crystal & symmetry & system & expt. & functional & remark & result \\
\hline
A15 Ti$_3$Pt & - & W$_{\mathrm{Pt}}$, 1/8 substitution & - & DFT (PBEsol) & - & ΔE$_{sub}$ 3.00 eV \\
W2Al5 & P4/mbm & (100) surface, 18.2 Å film & - & DFT (r2SCAN) & - & N(E) within ~0.2 eV of E$_F$ 0.431 states/eV per atom \\
Sc4InGa2N7 & I4mm & - & - & hybrid DFT (HSE06) & - & theoretical largest eigenvalue gap in the neighborhood of the Fermi level 1.383 eV; theoretical ε(lowest unoccupied) − ε(highest occupied) 1.383 eV \\
SrMgPd & Pnma & (100) surface, 11.3 Å film & - & mBEEF & - & N(E) within ~0.2 eV of E$_F$ 0.495 states/eV per atom \\
Si4GeSn3 & Cmm2 & neutral Si vacancy (next to 1 Ge, 2 Si and 1 Sn), 32-atom cell, from the pure elements & - & r²SCAN+SOC & - & ΔE$_f$ 1.45 eV \\
TiCo2Al2 & I4/mmm & neutral H interstitial, 25-atom cell & - & DFT (r2SCAN) & - & largest displacement of a host atom 0.065 Å \\
ordered Ir$_3$In$_{0.5}$Al$_{0.5}$ & P4/mmm, No. 123 & Co$_{\mathrm{Ir}}$ (next to 4 In and 8 Ir), 1/24 substitution & - & MACE-MPA-0 (machine-learned potential) & - & ΔE$_{sub}$ 0.22 eV \\
Ti$_{12}$Al$_2$SnPb & P3m1, No. 156 & - & - & PET-OMAD-S (machine-learned potential) & - & heat of formation -0.25 eV/atom \\
Co$_2$Al$_3$Si & Fd$\bar{3}$m, No. 227 & Fe$_{\mathrm{Co}}$, 1/8 substitution & - & hybrid DFT (HSE06) & - & N(E) within ~0.4 eV of E$_F$ 0.201 states/eV per atom \\
ordered Zn$_{0.4}$Hg$_{0.6}$Se$_{0.4}$Te$_{0.6}$ & Cm, No. 8 & - & - & DFT (r2SCAN) & - & average distance between Zn and its 4 nearest neighbours 2.576 Å; average distance between Hg and its 4 nearest neighbours 2.782 Å \\
Cl4F2K2Ru & C2/m, no. 12 & neutral native Ru interstitial (Ru_i), calculated in a cell of 36 atoms & - & r²SCAN+rVV10 & - & net magnetic moment of the simulation cell (spin only) 10 μB; highest spin moment of any atom 1.809 μB \\
SrNiCu$_2$Ga$_4$(10$\bar{1}$0) surface & R$\bar{3}$m, No. 166 & 5.9 Å thick film & - & SevenNet-0 (machine-learned potential) & - & specific surface energy 0.85 J m-2 \\
BaCdOS & P63mc & (11-20) surface, 6.3 Å film & - & hybrid DFT (HSE06) & - & ionisation energy 5.28 eV \\
B2 ruthenium aluminide & - & Cd$_{\mathrm{Ru}}$, 1/16 substitution & - & r²SCAN+rVV10 & - & N(E) within ~0.4 eV of E$_F$ 0.637 states/eV per atom \\
TiCu4 & Pnma & - & formation enthalpy = -27.65 kJ/mol (calorimetry) & hybrid DFT (HSE06) & doubtful: it includes the strain energy of another functional's geometry & heat of formation -0.04 eV/atom \\
ordered Zr$_{0.5}$Ti$_{0.5}$SnTe$_4$ & C2/m, No. 12 & - & - & r²SCAN+D3(BJ) & - & heat of formation -0.50 eV/atom \\
CaYCuTe$_3$ & P2$_1$/m, No. 11 & - & - & DFT (PBEsol) & - & bulk modulus 41 GPa \\
Pb2SeTe & Pmn21 & - & PbSe0.5Te0.5 (alloy, Fm-3m): band gap = 0.3 eV (300 K, optical gap) & HSEsol & - & theoretical E$_g$^dir 0.921 eV \\
SrAuSi & P3m1, No. 156 & neutral V$_{\mathrm{Au}}$, 54 atoms per supercell & - & hybrid DFT (HSE06) & - & N(E) within ~0.4 eV of E$_F$ 0.458 states/eV per atom \\
WC-type hafnium monosulfide & - & - & - & MACE-MPA-0 (machine-learned potential) & - & V/N 17.2 A^3/atom \\
BiInO3 & R3c & (11-20) surface, 8.8 Å film & - & HISS+SOC & doubtful: it includes the strain energy of another functional's geometry & specific surface energy 0.99 J m-2 \\
FeCr$_2$Se$_4$(110) surface & C2/m, No. 12 & 13.6 Å thick film & - & DFT (r2SCAN) & - & theoretical energy gap 0.00 eV \\
Zn6S5Se & C2 & (100) surface, 5.7 Å film & - & hybrid DFT (HSE06) & - & conduction band minimum below the vacuum level 3.18 eV \\
Cs$_2$MoOCl$_5$(100) surface & I4mm, No. 107 & 14.3 Å thick film & - & DFT (r2SCAN) & - & ionisation energy 5.92 eV \\
LaCoAl & P21/c & (100) surface, 9.4 Å film & - & HSE12 & doubtful: it includes the strain energy of another functional's geometry & specific surface energy 0.97 J m-2 \\
tantala & Pmmn, No. 59 & As$_{\mathrm{O}}$ (site 1 of 3), 2.5% As-doped & undoped Ta2O5 (phase not stated): band gap = 3.85 eV (crystalline) & hybrid DFT (HSE06) & - & theoretical largest eigenvalue gap in the neighborhood of the Fermi level 1.723 eV; theoretical ε(lowest unoccupied) − ε(highest occupied) 1.723 eV; net magnetic moment of the simulation cell (spin only) 1 μB; highest spin moment of any atom 0.422 μB \\
Ta2NbSiC4 & P3m1 & - & - & hybrid DFT (HSE06) & - & N(E) within ~0.4 eV of E$_F$ 0.331 states/eV per atom \\
rock-salt aluminum phosphide & Fm$\bar{3}$m, No. 225 & - & - & LAK & doubtful & N(E) within ~0.4 eV of E$_F$ 0.231 states/eV per atom \\
AcAt$_3$(0001) surface & P6$_3$/m, No. 176 & 7.4 Å thick film & - & hybrid DFT (HSE06) & - & conduction band minimum below the vacuum level 3.25 eV \\
MgRuO$_4$ & - & (001) thin film, t$_{film}$ ≈ 8 Å, surface ∥ parent {101}_tet, Se replacing the outermost O & - & DFT-LDA & - & vacuum work function 5.85 eV \\
NiCu$_8$ & I4/mmm, No. 139 & Li$_{\mathrm{Cu}}$ (next to 10 Cu and 2 Ni), 1/24 substitution & - & DFT (PBEsol) & - & a-axis length 7.520 Å; c lattice constant 3.558 Å; average distance from the dopant site to its 12 nearest neighbors 2.509 Å; volumetric strain based on volume per atom 0.023 % \\
CrNbCN & R3m & - & - & HSE03 & - & highest spin moment of any atom 2.409 μB \\